Computed values

According to PBE, ZrP2S6 [Fdd2, no. 43] has a computed lowest direct bandgap of 2.063 eV. In the lab, BN (hexagonal (h-BN), P63/mmc) shows a smallest direct gap of 6.4 eV (film, 300 K, photocurrent spectroscopy). According to revPBE, w-BN [P6_3mc, no. 186] (-2.4% strain applied along the [1-100] axis) has a computed lowest direct bandgap of 8.165 eV.